DFT results

Pb3HgVP4 [P-43m], at 8 GPa by PET-MAD-S 1.6 (machine-learned potential) -> cell volume per atom 24.2 Å3/atom
vacancy-ordered double perovskite K2SnBr6 [Fm-3m], (001) in-plane biaxial strain of -1.6% by r²SCAN -> cell volume per atom 32.9 Å3/atom
MgZn3Sb2S [P4/mmm] by PET-MAD-S 1.6 (machine-learned potential) -> cell volume per atom 23.8 Å3/atom
CoAl [R-3m] by PBE -> cell volume per atom 13.0 Å3/atom
InGaAlP3 [Imm2] by GFN1-xTB (tight binding) -> cell volume per atom 23.1 Å3/atom
YLiSi [P-62m], (0001) in-plane biaxial strain of -1.2% by PET-OMat-S (machine-learned potential) -> cell volume per atom 19.8 Å3/atom
TeMoO6 [Cmmm] by PBE -> cell volume per atom 15.0 Å3/atom
Lu2WTe6 [R-3], P = 1.5 GPa by PBE -> cell volume per atom 30.1 Å3/atom
3R-NbS2 [R3m] by rev-vdW-DF2 -> cell volume per atom 19.4 Å3/atom
CuAu-ordered GaSb0.5As0.5 [P-4m2] by LDA -> cell volume per atom 24.9 Å3/atom
Tl2AgTiF6 [Fm-3m] by SevenNet-l3i5 (machine-learned potential) -> cell volume per atom 20.7 Å3/atom
cubic perovskite CsHgF3 [Pm-3m], (001) in-plane biaxial strain of -1.2% by RPBE -> cell volume per atom 21.4 Å3/atom; vs measured: unstrained CsHgF3 (Pm-3m): volume 19.09 Å³/atom (diffraction)
Sr2TaSnO6 [P4/mmm], P = 1.5 GPa by MACE-MPA-0 (machine-learned potential) -> cell volume per atom 13.7 Å3/atom
ordered Si0.5Sn0.5 [P63mc] by r2SCAN+SOC -> cell volume per atom 27.3 Å3/atom
Ru4CSi3 [R3] by r2SCAN+rVV10 -> cell volume per atom 12.5 Å3/atom
ordered Hf0.5Zr0.5O2 [R-3m] by MACE-MPA-0 (machine-learned potential) -> cell volume per atom 11.2 Å3/atom
Ge11Si [Cm] by PBE -> cell volume per atom 23.6 Å3/atom
Sn5C3Ge2 [R3m] by PBE -> cell volume per atom 20.6 Å3/atom
PdAuGe2 [Pmn21] by SCAN -> cell volume per atom 17.3 Å3/atom
CoPt3Cu3 [Imm2], +0.75% biaxial strain in the (001) plane by SevenNet-l3i5 (machine-learned potential) -> cell volume per atom 13.6 Å3/atom
BaCaPb2O6 [P4/mmm] by SevenNet-l3i5 (machine-learned potential) -> cell volume per atom 15.9 Å3/atom
W7Mo [Pm-3] by GFN1-xTB (tight binding) -> cell volume per atom 17.9 Å3/atom
chalcopyrite CuAlSe2 by r²SCAN -> cell volume per atom 21.6 Å3/atom; vs measured: volume 21.54 Å³/atom (diffraction)
LiTaO3 [Cmcm] by PBEsol -> cell volume per atom 14.0 Å3/atom; vs measured: LiTaO3 (R3c): volume 10.57 Å³/atom (293 K, diffraction)